Calculated properties

KCuSe (Pnma) | PBE | cell volume per atom: 34 Å³ per atom; vs experimental value: KCuSe (P63/mmc): volume = 24.06 Å³/atom (diffraction)
Fe2 Mg1 N4 Si1 (Pmn2_1, orthorhombic) | r2SCAN | maximum local magnetic moment: 3.40 μB | magnetisation μ0M: 0.00 T | lowest energy among non-FM spin configurations, referenced to FM: -508 meV per magnetic atom
CsAs2F7 (C2/m) | HSE06 | calculated Eg^dir: 6.23 eV
berlinite-type BPO4 | PBE | density: 2.93 g/cm³ | signed distance to the hull of all other phases (positive above): 41 meV atom⁻¹ | cohesion energy: 5.94 eV atom⁻¹; vs experimental value: density = 3.069 g/cm³ (high-pressure trigonal, quartz form, X-ray density)
CsMgCd (I-42m) | the learned potential PET-MAD (at r2SCAN's structures) | energy of formation ΔEf from a machine-learned interatomic potential: 0.082 eV atom⁻¹ | ΔE vs. the mixture or the other trial (MLIP): 155 meV atom⁻¹ | MLIP pressure at the DFT cell: -0.2 GPa
Co1 Cr1 Lu2 O6 (P2_1/c, monoclinic) | r2SCAN+U | E_form: -2.9 eV atom⁻¹
Pt1 Ru1 V1 (Cmmm, orthorhombic) | r2SCAN | E_form: -0.5 eV atom⁻¹
Al2 Se3 (Cc, monoclinic) | HSE06 | calculated energy gap: 2.9 eV; vs experimental value: band gap = 3.1 eV (α, monoclinic)
F6 Hg1 In1 Rb1 (Pmmm, orthorhombic) | r2SCAN+rVV10 | magnetic moment per atom: 0.0 μ_B/atom
C10 Cl4 S4 (P-1, triclinic) | r2SCAN+D4 | E_form: 0.1 eV atom⁻¹
SnReF6 (R-3) | r2SCAN | magnetic moment per atom: 0.0 μ_B/atom
BeBCN3 (Cmc21) | r2SCAN | calculated Eg^dir: 3.30 eV
Ge1 Pt1 Zr1 (F-43m, cubic) | PBE | density: 9.98 g/cm³ | signed distance to the hull of all other phases (positive above): -158 meV atom⁻¹ | cohesion energy: 6.16 eV atom⁻¹
Bi1 Os1 Se1 (P2_1/c, monoclinic) | r2SCAN+rVV10 | density: 12.52 g/cm³ | signed distance to the hull of all other phases (positive above): 199 meV atom⁻¹ | cohesion energy: 4.66 eV atom⁻¹; vs experimental value: density = 12.54 g/cm³ (arsenopyrite type, 298 K, X-ray density)
Cl4 Cs1 Li3 (I-4m2, tetragonal) | r2SCAN+rVV10 | E_form: -2.1 eV atom⁻¹
Be1 F3 Li1 (Pnma, orthorhombic) | r2SCAN | shear modulus μ: 63.4 GPa | Young modulus: 161 GPa
Ga2 Ru3 Y1 (P6/mmm, hexagonal) | r2SCAN | calculated energy gap: 0.0 eV
KSbSe2 (P2/c) | PBE | E_form: -0.7 eV atom⁻¹
Mg13TlPb5 (P3m1) | PBEsol | E_form: -0.1 eV atom⁻¹
Cl4 K2 Pd1 (P4/mmm, tetragonal) | r2SCAN+rVV10 | magnetic moment per atom: 0.0 μ_B/atom
KCoS2 (C2/c) | r2SCAN+rVV10 | calculated energy gap: 0.1 eV
Cu2 Se3 Si1 (Cc, monoclinic) | r2SCAN+rVV10 | density: 5.32 g/cm³ | signed distance to the hull of all other phases (positive above): 16 meV atom⁻¹ | cohesion energy: 3.87 eV atom⁻¹; vs experimental value: density = 5.237 g/cm³ (β, monoclinic, X-ray density)
Au1 Lu3 N1 (Pm-3m, cubic) | PBE | E_form: -1.0 eV atom⁻¹
RaSiF6 (R-3m) | HSE06 | calculated energy gap: 9.5 eV